DFT results

Q: What does r2SCAN+rVV10 give for C12F6NiTi (space group P-3, #147) (remark: the magnetic order is undecided)?
A: The maximum local moment m_max is 1.67 Bohr magnetons, the spontaneous magnetization is 0.11 T, the magnitude of the spin polarization at the Fermi level is 86 % and the magnetic energy difference ΔE = E_other − E_FM (lowest-energy other order) is 0.0 meV per magnetic atom.

Task: estimate the DFT-PBEsol result for AlFeTi2 (space group Fm-3m, #225).
Answer: maximum local moment m_max 1.18 Bohr magnetons, spontaneous magnetization 0.00 T, magnitude of the spin polarization at the Fermi level 0.00 % and magnetic energy difference ΔE = E_other − E_FM (lowest-energy other order) -9 meV per magnetic atom

Q: What does DFT-r2SCAN give for Cu8In6O16RhSn (space group P-1, #2) (remark: the magnetic order is undecided)?
A: The maximum local moment m_max is 0.67 Bohr magnetons, the spontaneous magnetization is 0.00 T and the magnitude of the spin polarization at the Fermi level is 0.00 %.

Task: estimate the DFT-HSE06 result for Cs4Ag2Ca2F11 (space group P4mm).
Answer: maximum local moment m_max 0.55 Bohr magnetons, spontaneous magnetization 0.00 T and magnetic energy difference ΔE = E_other − E_FM (lowest-energy other order) -9 meV per magnetic atom

Task: estimate the DFT-r2SCAN result for B2Ir5ScSnV (space group Pmc2_1, #26).
Answer: maximum local moment m_max 1.86 Bohr magnetons, spontaneous magnetization 0.00 T, magnitude of the spin polarization at the Fermi level 0.00 % and magnetic energy difference ΔE = E_other − E_FM (lowest-energy other order) -63 meV per magnetic atom

Task: estimate the DFT-r2SCAN result for L21 AlCo2V.
Answer: maximum local moment m_max 1.12 Bohr magnetons, spontaneous magnetization 0.50 T, magnitude of the spin polarization at the Fermi level 100 % and magnetic energy difference ΔE = E_other − E_FM (lowest-energy other order) 106 meV per magnetic atom
Experimentally, it has an ordered moment of 0.92 μB (for Co) and a saturation moment per atom of 0.46 μB (L2_1).

Task: estimate the DFT-r2SCAN result for AuFeSi2 (space group P4/mmm, #123).
Answer: maximum local moment m_max 0.57 Bohr magnetons, spontaneous magnetization 0.02 T, magnitude of the spin polarization at the Fermi level 24 % and magnetic energy difference ΔE = E_other − E_FM (lowest-energy other order) -6 meV per magnetic atom

Task: estimate the r2SCAN+rVV10 result for trimanganese silicide (space group I4/mmm, #139).
Answer: maximum local moment m_max 3.29 Bohr magnetons, spontaneous magnetization 0.26 T, magnitude of the spin polarization at the Fermi level 77 % and magnetic energy difference ΔE = E_other − E_FM (lowest-energy other order) -152.8 meV per magnetic atom
Experiment gives Mn3Si (DO3, Fm-3m) an ordered moment of 0.19 μB (for Mn, A,C site).